{"compound": "ordered In0.5Ga0.5AlS3", "space_group": "R3", "method": "MACE-MPA-0 (machine-learned potential)", "lowest optical phonon at the zone centre (negative if imaginary) [cm⁻¹]": 78.34}
{"compound": "low cristobalite (O2Si)", "system": "+2% uniaxial strain along [110]", "method": "GGA-PBE", "calculated band gap [eV]": 5.46, "experiment": "unstrained O2Si (quartz, P3121): band gap = 9.0 eV (approximate)"}
{"compound": "BaC2F2O6Pb2", "space_group": "R-3m", "system": "-0.75% biaxial strain in the (10-10) plane", "method": "rev-vdW-DF2", "energy relative to the unstrained cell [meV/atom]": 0.624, "mean in-plane stress, positive in tension [GPa]": -0.651}
{"compound": "Ni2O4Si", "space_group": "Fd-3m", "system": "spins alternating (001) planes", "method": "GGA-PBE", "volume [Å³/atom]": 9.6, "experiment": "Ni2O4Si (Fd-3m): volume = 9.30 Å³/atom (293 K, diffraction)"}
{"compound": "Co3FeMnNi3", "space_group": "P-4m2", "system": "at 12 GPa", "method": "MEAM (force field)", "volume [Å³/atom]": 10.7}
{"compound": "InN", "space_group": "P63/mmc", "method": "GFN1-xTB (tight binding)", "shear modulus (Hill average) [GPa]": 26.35, "Young's modulus (Hill average) [GPa]": 72.88, "energy relative to the wurtzite structure [meV/atom]": 363.5, "Poisson's ratio (Hill average)": 0.383}
{"compound": "wurtzite InP", "space_group": "P63mc", "system": "at 0.5 GPa", "method": "GGA-PBE", "lattice constant a [Å]": 4.199, "lattice constant c [Å]": 6.890, "density [g/cm³]": 4.602, "mean distance to the nearest neighbour [Å]": 2.573, "experiment": "InP (P63mc): a = 4.142, c = 6.801 Å (nanostructure, X-ray diffraction); InP (cubic -43m, F-43m) at ambient pressure: density = 4787 kg/m³"}
{"compound": "Na2MnCl4", "space_group": "Pbam", "system": "+3% uniaxial strain along [001]", "method": "HSE", "largest spin moment on one atom [μB]": 4.579}
{"compound": "ordered Ge0.25Si0.75", "space_group": "P3m1", "method": "PET-MAD-S 1.6 (machine-learned potential)", "bulk modulus [GPa]": 84}
{"compound": "Ge2Sc2Te5", "space_group": "P-3m1", "system": "+1.5% biaxial strain in the (0001) plane", "method": "DFT-LDA", "energy relative to the unstrained cell [meV/atom]": 3.521, "mean in-plane stress, positive in tension [GPa]": 1.359}
{"compound": "Bi2Th", "space_group": "P4/nmm", "method": "BLYP", "remark": "doubtful", "density of states within about 0.2 eV of the Fermi level [states/eV per atom]": 0.432}
{"compound": "C2InV", "space_group": "P63mc", "method": "GGA-PBE", "lowest optical phonon at the zone centre (negative if imaginary) [cm⁻¹]": 55.38}
{"compound": "ordered Hf0.5Ti0.5O2", "space_group": "P-4m2", "method": "GW (G0W0 from PBE)", "calculated band gap [eV]": 3.90, "experiment": "Hf0.5Ti0.5O2 (orthorhombic, Pbcn): optical gap = 3.42 eV (nanostructure, nanocrystalline sputtered film, allowed indirect transition, optical transmission)"}
{"compound": "ScY", "space_group": "P-6m2", "system": "+1.5% uniaxial strain along [0001]", "method": "GGA-PBEsol", "density of states within about 0.2 eV of the Fermi level [states/eV per atom]": 1.976, "mean Fermi velocity [10⁵ m/s]": 2.486, "energy relative to the unstrained cell [meV/atom]": 1.861, "uniaxial stress, positive in tension [GPa]": 1.196}
{"compound": "TiCo", "space_group": "P-6m2", "method": "AM05", "volume [Å³/atom]": 13.0}
{"compound": "ordered NiCl1.5Br0.5", "space_group": "C2/m", "method": "rev-vdW-DF2", "remark": "doubtful", "mean electron effective mass [m_e]": 1.17}
{"compound": "CdTe", "system": "+2% biaxial strain in the (111) plane", "method": "CHGNet 0.3.0+D3(BJ) (machine-learned potential)", "volume [Å³/atom]": 34.5, "experiment": "unstrained CdTe (F-43m): volume = 34.01 Å³/atom (diffraction)"}
{"compound": "inverse spinel Ga2MgO4", "space_group": "Imma", "method": "r²SCAN", "calculated band gap [eV]": 3.44}
{"compound": "Ba2Bi2Mn2O", "space_group": "P63/mmc", "method": "GGA-PBE", "remark": "not the ground state", "calculated band gap [eV]": 0.00}
{"compound": "TaSi", "space_group": "Fm-3m", "method": "RPBE", "density of states within about 0.2 eV of the Fermi level [states/eV per atom]": 0.596, "mean Fermi velocity [10⁵ m/s]": 6.397}
{"compound": "MoP2", "space_group": "C2/m", "system": "+2% uniaxial strain along [010]", "method": "GGA-PBEsol", "lattice constant a [Å]": 8.430, "lattice constant b [Å]": 3.189, "lattice constant c [Å]": 7.416, "density [g/cm³]": 6.028, "mean distance to the nearest neighbour [Å]": 2.384, "shortest distance from P to its first shell of neighbours [Å]": 2.201, "experiment": "MoP2 (C2/m): c = 7.472 Å (X-ray diffraction, on the paper's own axes)"}
{"compound": "BaHg", "space_group": "Pm-3m", "system": "+2% biaxial strain in the (001) plane", "method": "optB86b-vdW", "remark": "doubtful", "energy relative to the unstrained cell [meV/atom]": 4.415}
{"compound": "Ru3Si2Y", "space_group": "P6/mmm", "system": "-1% biaxial strain in the (0001) plane", "method": "GGA-PBEsol", "energy relative to the unstrained cell [meV/atom]": 2.863, "mean in-plane stress, positive in tension [GPa]": -2.402}
{"compound": "MnP-type NiSi", "method": "LAK", "remark": "doubtful: it includes the strain energy of another functional's geometry", "formation energy [eV/atom]": -0.31, "experiment": "formation enthalpy = -20.6 kcal/mol, or -0.447 eV/atom (298 K)"}
{"compound": "O6Si2Sn", "space_group": "C222", "method": "GGA-PBEsol", "remark": "doubtful", "calculated smallest direct gap [eV]": 3.276}
{"compound": "BiCu6Zn", "space_group": "Pmm2", "system": "+2% biaxial strain in the (010) plane", "method": "DFT-LDA", "density of states within about 0.2 eV of the Fermi level [states/eV per atom]": 0.278}
{"compound": "TaNbO5", "space_group": "P2/m", "system": "+1.5% biaxial strain in the (001) plane", "method": "GGA-PBEsol", "mean electron effective mass [m_e]": 1.20}
{"compound": "Al2Ga4N8SbSc", "space_group": "I-4m2", "method": "PET-OMAD-S (machine-learned potential)", "lowest optical phonon at the zone centre (negative if imaginary) [cm⁻¹]": -51.36}
{"compound": "ClCs4F2I", "space_group": "P4/mnc", "method": "GGA-PBEsol", "volume [Å³/atom]": 35.8}
{"compound": "ordered Si0.5Sn0.5", "space_group": "Pmma", "system": "-2% uniaxial strain along [010]", "method": "GGA-PBE", "energy relative to the unstrained cell [meV/atom]": 3.515, "uniaxial stress, positive in tension [GPa]": -1.974}
{"compound": "Tl2CO3", "space_group": "C2/m", "system": "+1.5% biaxial strain in the (010) plane", "method": "AM05", "remark": "doubtful", "hole mass (harmonic mean over directions) [m_e]": 2.519}
{"compound": "HfO8Si3", "space_group": "C2", "method": "SevenNet-0 (machine-learned potential)", "formation energy [eV/atom]": -2.95}